trigonal Mo₂VSn₂S₁₀ in No. 164 by LDA → density of states within about 0.4 eV of the Fermi energy 0.448 states/eV per atom, spin polarisation of the electronic states near the Fermi level 29.51 %, maximum spin magnetic moment on a single atom 1.379 μB
In6GaSb7 in R3 by r2SCAN0 → calculated minimum vertical band gap 1.109 eV
rhombohedral Sn₃In₃Au₄Sb₂ in No. 160, (0001) biaxial strain, ε = +1% by PET-OMAD-S (machine-learned potential) → atomic volume 25 Å³/atom
tetragonal Al₂Te₃ in No. 109 by r2SCAN → calculated minimum vertical band gap 2.328 eV [experimental value: Al2Te3 (hexagonal, P63mc): band gap = 2.3 eV]
cubic CdUSr₂O₆ in No. 225 by PBEsol → ΔHf -2.7 eV per atom
C16H22Br6F2N2Sn in P-1 by SevenNet-l3i5+D3(BJ) (machine-learned potential) → ΔHf -0.4 eV per atom
tetragonal Fe₄PdCo₂ in No. 107 by PBEsol+DMFT → calculated band gap 0.0 eV
monoclinic ordered Rb₀.₅Li₀.₅O₃ in No. 12 by MACE-MPA-0 (machine-learned potential) (remark: doubtful: it relaxed to a cell whose proportions differ from the given one's by over 8%) → atomic volume 16 Å³/atom
rhombohedral BiNaS₂ in No. 160 by TM → directional harmonic mean hole mass ⟨1/mh*⟩⁻¹ 0.877 m_0
orthorhombic NiMg₂O₄ in No. 74 by SCAN → calculated band gap 0.6 eV
trigonal Bi₂Se₃ in No. 159, (101̄0) biaxial strain, ε = +2% by PBEsol → electron band mass 0.25 m_0 [experimental value: unstrained Bi2Se3 (R-3m): electron mass = 0.155 m_e]
RbUO3Cl in P21/m by SG4 → ⟨ε∞⟩ 3.534, long-wavelength refractive index n∞ averaged over polarisation directions 1.880
rhombohedral BiAsSe₂Te in No. 166 by PET-OMat-S+D3(BJ) (machine-learned potential) (remark: without LO-TO splitting) → highest phonon wavenumber at q = 0 (without LO–TO splitting) 205 cm-1
cubic CoMn in No. 221, [001] axis strained uniaxially by +3% by WC → calculated band gap 0.0 eV
beta-KrF₂, under 2 GPa pressure by r2SCAN+D3(BJ) (remark: doubtful) → electron band mass 0.97 m_0
monoclinic ordered Cd₀.₈Hg₀.₂S₀.₈Te₀.₂ in No. 8, (001) biaxial strain, ε = +1.6% by HSE06 → calculated band gap 1.1 eV
orthorhombic Ir₇Nb₅ in No. 25 by PBEsol → atomic volume 15 Å³/atom
MnFe2In in P4/mmm by PET-OMat-S (machine-learned potential) → Voigt–Reuss–Hill shear modulus 45.37 GPa, Hill-averaged Young's modulus 118.7 GPa, C11 136.8 GPa, C12 122.4 GPa, C13 67.71 GPa, C33 143.9 GPa
Li2PbF6 in P-31m by HSE06 → calculated band gap 5.2 eV
VSi in P213 by LDA (VWN) → density of states within about 0.2 eV of the Fermi energy 0.510 states/eV per atom
monoclinic NiPd₈Fe₂ in No. 12 by PBEsol+DMFT → largest local d moment surviving at long times in the paramagnet 3.019 μB, max. instantaneous d moment 3.126 μB
infinite-layer SrCuO2 in P4/mmm, at 8 GPa by r2SCAN+rVV10 → atomic volume 12 Å³/atom
tetragonal Co₂NbTi₃ in No. 123 by PET-OMat-S (machine-learned potential) (remark: without LO-TO splitting) → highest phonon wavenumber at q = 0 (without LO–TO splitting) 309 cm-1
Ni in Fm-3m by r2SCAN → density of states within about 0.2 eV of the Fermi energy 1.308 states/eV per atom, mean Fermi speed 3.362 10⁵ m/s, spin polarisation of the electronic states near the Fermi level -78.16 %, Voigt–Reuss–Hill shear modulus 107.0 GPa, Hill-averaged Young's modulus 276.4 GPa, C11 310.4 GPa [experimental value: shear modulus = 79.3 GPa (polycrystal), Young's modulus = 205 GPa (bulk), C11 = 248.1 GPa (single crystal, 300 K)]